cubic ScB12
functional: rev-vdW-DF2
average volume per atom: 7.8 Å3/atom
measured: volume = 7.80 Å³/atom (diffraction)

CH2C(C)C(C)CHO/Ru(0001)
functional: RPBE//rev-vdW-DF2
remark: the same calculation in rev-vdW-DF2 missed its lab check
formation energy referenced to gas-phase CH4, H2O and H2: 8.76 eV